Calculated properties

| Crystal | Symmetry | Case | Theory | Result | measured |
|---|---|---|---|---|---|
| Ca2ZrSi4O12 | P21/m | - | DFT-r2SCAN | shear modulus G 48 GPa; Young's modulus 123 GPa | - |
| Mo5Ta4Hf | R-3m, rhombohedral | - | DFT-r2SCAN | compression modulus 222 GPa | - |
| Ga2ZnSc3 | P-3m1, trigonal | interstitial H atom (H(i)) | DFT-r2SCAN | binding energy of an extra hydrogen atom to the host lattice -0.08 eV; effective volume of one added hydrogen atom 0.8 Å3; net cell magnetic moment change ΔM for one added H atom 0.00 Bohr magnetons | - |
| InNi2Sc2 | P4/mbm, tetragonal | compare: mixture | RPBE | GGA-RPBE atomic volume 17.84 Å3/atom; RPBE formation energy -0.504 eV atom⁻¹ | - |
| LaThPd6 | P4/mmm | - | DFT-r2SCAN | compression modulus 132 GPa | - |
| CuBaSeF(1 0 2) | P4/nmm, tetragonal | - | DFT-r2SCAN | VBM depth below vacuum 3.2 eV | CuBaSeF (P4/nmm): ionisation energy = 5.17 eV (film, XPS/UPS) |
| hexagonal Al2BaO4 | P63, hexagonal | interstitial Cl atom (Cl(i)) | r²SCAN, against HSE06's band edges | acceptor CTL w.r.t. VBM 1.77 eV; trap depth of the deepest defect level, relative to the nearest band edge 1.77 eV | - |
| Ti4CoN2 | Cmcm | - | DFT-r2SCAN | compression modulus 215 GPa | - |
| Y2SbS | Pnma, orthorhombic | - | DFT-r2SCAN | average volume per atom 26 Å3/atom | - |
| Sn7Be8NbAs16 | I-4, tetragonal | - | r²SCANh | formation energy from the elements -0.2 eV atom⁻¹ | - |
| AlYTeO6 | P-31c, trigonal | - | DFT-r2SCAN | shear modulus G 86 GPa; Young's modulus 220 GPa | - |
| orthorhombic Zr3N4 | - | Sb substituting for Zr (Sb(Zr)) | r²SCAN, against HSE06's band edges | donor level below the CBM 0.28 eV; acceptor CTL w.r.t. VBM 1.70 eV; trap depth of the deepest defect level, relative to the nearest band edge 0.28 eV | - |